{"compound": "TaNb3C2N2", "space_group": "I4/mmm", "system": "-1.5% biaxial strain in the (001) plane", "method": "r2SCAN", "V/N [Å³ per atom]": 10.7}
{"compound": "tetragonal rutile vanadium dioxide", "system": "-1% axial strain in the [001] direction", "expt.": "unstrained VO2 (P42/mnm): volume 9.77 Å³/atom (diffraction)", "method": "PET-OMat-S (machine-learned potential)", "remark": "doubtful: it relaxed to a cell whose proportions differ from the given one's by over 8%", "V/N [Å³ per atom]": 10.3}
{"compound": "CrMoN2", "space_group": "P-3m1", "method": "PBEsol", "V/N [Å³ per atom]": 8.9}
{"compound": "titanium dioxide (TiO2)", "space_group": "P3_221", "system": "biaxially strained by +1.6% in the (0001) plane", "expt.": "unstrained TiO2 (P42/mnm): volume 10.39 Å³/atom (300 K, diffraction)", "method": "PET-OMAD-S (machine-learned potential)", "V/N [Å³ per atom]": 19.8}